First-principles data

formula, symmetry, case, experiment, theory, remark, result
MoW₂Si, Ama2, -, -, optB88-vdW, -, V/N 15 Å³/atom
Cu₂B₂STe₂Se, C2, -, -, DFT (PBEsol), -, calculated bandgap 0.8 eV
trirutile-type Ta₂MgO₆, -, +1.6% [110] uniaxial strain, -, rMS-RPBEl, -, E_strain 2.865 meV atom⁻¹; stress along the uniaxial loading direction (positive for tension) 5.183 GPa
La₂In, Cmcm, -, -, PET-MAD-S 1.6 (machine-learned potential), doubtful: it relaxed to a cell whose proportions differ from the given one's by over 8%, V/N 32 Å³/atom
Mg2Cd3Se5, Cm, -, -, DFT (r2SCAN), -, E_f -1.0 eV/atom
Al₅Ir₃, P2/m, -, -, DFT (PBEsol), -, Debye temperature from elastic wave velocities 314.2 K
Ca2SnGeTe4, P2/m, -, -, DFT (PBEsol), -, E_f -0.9 eV/atom
MoP, P6₃/mmc, -, -, RPA@r²SCAN, -, E − E(WC-type) 44.75 meV atom⁻¹
AlNi₅, Cmmm, "-4.5% strain along the [001] axis, no transverse cell relaxation", -, DFT (r2SCAN), -, average nearest-neighbor distance ⟨dNN⟩ 2.410 Å; shortest bond length from Ni to its first coordination sphere 2.401 Å; longest Ni–neighbour distance in the first coordination sphere 2.502 Å
Ni₂CoCr, P4/mmm, -, -, r²SCAN+SOC, -, DOS within ~0.2 eV of EF 0.997 states/eV per atom; largest single-site spin moment (m_max) 2.294 μ_B; maximum absolute site-resolved orbital moment m_orb 0.051 μ_B
sinoite (Si₂N₂O), -, -1% [001] uniaxial strain, -, DFT (r2SCAN), -, E_strain 1.360 meV atom⁻¹; stress along the uniaxial loading direction (positive for tension) -3.312 GPa
GaAu₂Sr, R3̄m, -, -, SevenNet-0 (machine-learned potential), -, GH 16.77 GPa; VRH-averaged elastic modulus E 45.90 GPa; c11 86.99 GPa; c12 52.31 GPa; c13 45.42 GPa; c33 68.94 GPa
kesterite ZnCu₂GeTe₄, -, "(110) biaxial strain, ε = +0.5%", -, DFT (r2SCAN), -, lowest optical phonon frequency at Γ (imaginary shown as negative) 56.94 cm^-1
CaGe2O5, P-1, -2% biaxial strain in the (100) plane, unstrained CaGe2O5 (P-1): volume 11.35 Å³/atom (diffraction), r²SCAN+D3(BJ)-ATM, -, V/N 11 Å³/atom
MgGeAs₂, Pna2₁, -, -, TASK, -, hole conductivity effective mass (directional harmonic mean) 0.333 m_e
Pt₂MoW, I4/mmm, -, -, hybrid DFT (HSE06), doubtful: it includes the strain energy of another functional's geometry, energy per atom referenced to the Pmm2 structure 89.18 meV atom⁻¹
VTaLa₂O₈, I4̄m2, -, -, SCAN, doubtful, hole conductivity effective mass (directional harmonic mean) 4.678 m_e
chalcopyrite ZnSiAs₂, -, -, -, r²SCAN+D3(BJ)-ATM, -, V/N 21 Å³/atom
BiRb₂CsF₆, R3, -, -, DFT (PBEsol), -, "lowest optical phonon frequency at Γ (imaginary shown as negative) 59.46 cm^-1; relative permittivity εr (electronic contribution, averaged over directions) 2.300; long-wavelength refractive index n∞ averaged over polarisation directions 1.517; Δn (ne − no) -0.013"
B₂PAs, P4̄m2, 8 GPa, -, SOGGA11, doubtful, static k value 10
ZnBe₃S₂Se₂, R3m, -, -, mBJ, -, "calculated direct gap Eg,dir 3.759 eV"
Ba2Rh, P63mc, -, -, DFT (PBEsol), -, electrical resistivity at 300 K 48 μΩ cm
Hg₂MgTe₃, P3m1, -, -, hybrid DFT (HSE06), -, E_f -0.5 eV/atom
CsKS, P6₃/mmc, -, -, DFT-LDA, -, V/N 31 Å³/atom
Zn₂MgCl₆, C2/m, -, -, r²SCAN+D3(BJ), -, electron band mass 0.47 m_e
TaMoB2, Amm2, -, -, optB88-vdW, -, V/N 11 Å³/atom
GaSF, R3m, at 4 GPa, -, HSE06+D3, without LO-TO splitting, top zone-centre optical mode 645 cm^-1
InLiTe₂, P3m1, -, -, r²SCAN+rVV10, -, hole conductivity effective mass (directional harmonic mean) 0.396 m_e
MoRbSeO₆, P312, +2% [112̄0] uniaxial strain, -, DFT (PBEsol), -, V/N 16 Å³/atom
GaLuAg₂Se₄, I4̄, -, -, DFT (PBEsol), -, E_f -0.7 eV/atom
Pt₃STe₃Se₂, R3, -, -, optB88-vdW, -, c33 44.02 GPa; c44 25.88 GPa; maximum zone-centre vibrational frequency of the computational cell 251.3 cm^-1; Poisson's ratio νH in the Hill approximation 0.262
AlTa₂TiC₂, P6₃/mmc, -, -, PET-MAD-S 1.6 (machine-learned potential), -, V/N 13 Å³/atom